Simulation summary

HSE06 predicts that tetragonal Cu2I4Zn [I-42m] has a computed direct band gap of 3.11 eV. Experiment gives Cu2I4Zn (I-42m) a band gap of 3.1 eV (film, optical absorption).

HSE06 gives monoclinic Ge2O7TlY [C2] a computed direct band gap of 3.65 eV and a D_calc of 5.97 g cm⁻³.

HSE06 gives orthorhombic KP2S6Sb [P212121] a computed direct band gap of 3.24 eV. Experiment gives KP2S6Sb (P21) a band gap of 2.9 eV (powder, 295 K, UV-vis diffuse reflectance).

HSE06 gives Rb3SnBiH2 [R3m] a computed direct band gap of 0.97 eV.

HSE06 gives orthorhombic AuRbTe [Pmma] a computed direct band gap of 1.52 eV.

r2SCAN predicts that rhombohedral BeF6Ni [R-3] has a computed direct band gap of 1.77 eV.

HSE06 predicts that monoclinic Li6O5Zn2 [C2/m] has a computed direct band gap of 4.46 eV.

r2SCAN+D4 gives trigonal Ga5Se6Zn [P-3m1] a computed direct band gap of 1.12 eV.